compound	space group	functional	remark	result	expt.
HI₃O₉Sr	P2₁/c, no. 14	revPBE+D3	-	volume 15 Å³/atom	-
skutterudite As₃Co	-	revPBE+D3	-	c33 276 GPa; c44 83.7 GPa; c66 83.7 GPa	-
hexagonal GaMnPt	P6₃/mmc, no. 194	revPBE+D3	in its own antiferromagnetic order	net spin moment 0.0 μB/atom	saturation moment per atom 0.8767 μB (Ni2In type, powder, 4 K, VSM magnetometry)
BCo₂	I4/mcm, no. 140	B3LYP	-	ΔE_f 0.0 eV per atom	-
AgAuTe₄	P2/c, no. 13	MS2	without LO-TO splitting	highest-frequency Γ mode without LO–TO splitting 175 1/cm	highest zone-centre phonon 158 cm⁻¹ (300 K, polarized Raman)
Eu	Im3̄m, no. 229	HSE06+D3	-	volume 45 Å³/atom	-
AlCaF₆Li	P3̄1c, no. 163	PBE0	-	c33 110 GPa; c44 50.2 GPa; c66 38.3 GPa	-
θ-Al₂Cu	-	LDA	-	volume 14 Å³/atom	volume 14.96 Å³/atom (diffraction)
chalcopyrite CdGeP₂	-	vdW-DF3-opt2	-	cell parameter a 5.761 Å; c lattice constant 10.888 Å	a = 5.74 Å
CdP₂Si chalcopyrite	-	revPBE+D3	-	c33 105 GPa; c44 53.6 GPa; c66 49.9 GPa	-
BaFeO₁₀Si₄	P4/ncc, no. 130	HSEsol	-	isotropic shear modulus 30.2 GPa; polycrystalline Young's modulus E 81.6 GPa; ν_iso 0.353; c11 177 GPa; c12 96.5 GPa; c13 62.0 GPa	-
AlB2-type ErSi₂	-	RPBE	-	volume 19 Å³/atom	-
orthorhombic N₂SiZn	Pna2₁, no. 33	PBE0	-	ΔE_f -0.9 eV per atom	-
chlorargyrite (AgCl)	-	B3LYP	-	static dielectric constant κ 18	static permittivity 12.3 (cerargyrite)
orthorhombic AlO₃Sm	-	r²SCAN	4f levels left out	calculated band gap 5.2 eV	-
BrFPb	P4/nmm, no. 129	optB86b-vdW, Reuss's bound, as under hydrostatic pressure	-	B_0 44 GPa	-
antifluorite Mg₂Sn	-	r2SCAN+D3	-	static dielectric constant κ 21	static permittivity 23.75
kieserite-type FeSO₄·H₂O	-	r²SCAN	-	c66 29.8 GPa	-
CoP	Pnma, no. 62	PBE	-	B_0 196 GPa	-
CCr₂Ge MAX phase	-	revTPSS	in its own antiferromagnetic order	net spin moment 0.0 μB/atom	-
EuO	Fm3̄m, no. 225	r2SCAN+rVV10	-	local spin moment on Eu 6.63 μ_B	ordered moment 6.9 μB (rock salt, for Eu)
fluorite-type H₂Ti	-	vdW-DF-cx	-	volume 7 Å³/atom	volume 7.25 Å³/atom (diffraction)
rhombohedral BiI₃	-	BEEF-vdW	-	cell parameter a 7.839 Å; c lattice constant 22.410 Å	a = 7.525, c = 20.72 Å (rhombohedral layered, hexagonal setting, X-ray diffraction)
alpha-GeSe	Pnma, no. 62	vdW-DF3-opt2	-	ΔE_f -0.2 eV per atom	formation enthalpy -50.3 kJ/mol, or -0.261 eV/atom (298.15 K, fluorine combustion calorimetry)